Calculated properties

## MoCo$_{3}$GeSi$_{3}$ (No. 146), at 2 GPa
LDA results
volume per atom: 11.7 A^3/atom

## Li3Au (Fm-3m)
r2SCAN results
volume per atom: 15.3 A^3/atom
measured: volume 15.64 Å³/atom (diffraction)

## Hf5Al2C3 (R-3m)
PBE results
volume per atom: 15.9 A^3/atom

## Mo2SSe3 (P-6m2), -0.5% biaxial strain in the (0001) plane
PBE+D3(BJ) results
volume per atom: 18.9 A^3/atom

## Janus SnSSe (No. 156), +1.2% uniaxial strain along [11-20]
PBEsol+D3 results
volume per atom: 23.5 A^3/atom

## rock-salt InN (Fm-3m)
GFN1-xTB (tight binding) results
volume per atom: 14.4 A^3/atom
measured: InN (P63mc): volume 15.39 Å³/atom (diffraction)

## ordered Sn$_{0.5}$Ge$_{0.5}$F$_{4}$ (No. 12), -1% uniaxial strain along [010]
MACE-MPA-0+D3(BJ) (machine-learned potential) results
volume per atom: 13.7 A^3/atom

## MnFe$_{2}$Si (No. 166)
MACE-MPA-0 (machine-learned potential) results
volume per atom: 10.9 A^3/atom
measured: MnFe2Si (Fm-3m): volume 10.92 Å³/atom (diffraction)

## Cu$_{4}$SbCo$_{3}$O$_{8}$ (No. 166)
PBE+U results
volume per atom: 12.2 A^3/atom

## rutile GeO$_{2}$, +1% uniaxial strain along [001]
PBE results
volume per atom: 9.9 A^3/atom
measured: unstrained GeO2 (P42/mnm): volume 9.26 Å³/atom (diffraction)

## Mg$_{3}$Zn$_{5}$SSe$_{7}$ (No. 6), +1.5% biaxial strain in the (010) plane
PBE results
volume per atom: 24.8 A^3/atom

## MgAl2CGe (P3m1), -1.2% uniaxial strain along [0001]
LDA results
volume per atom: 14.9 A^3/atom

## CaPbGe2O6 (P4/mmm)
PBEsol results
volume per atom: 10.9 A^3/atom

## SnPt$_{2}$Se$_{6}$ (No. 164), -1.6% uniaxial strain along [1-100]
PBE+D3(BJ) results
volume per atom: 21.6 A^3/atom

## hexagonal-diamond Ge (P63/mmc)
PBEsol results
volume per atom: 23.0 A^3/atom
measured: Ge (Fd-3m): volume 22.64 Å³/atom (298 K, diffraction)

## ordered Ge$_{0.25}$Si$_{0.75}$O$_{2}$ (No. 143)
RPBE results
volume per atom: 16.5 A^3/atom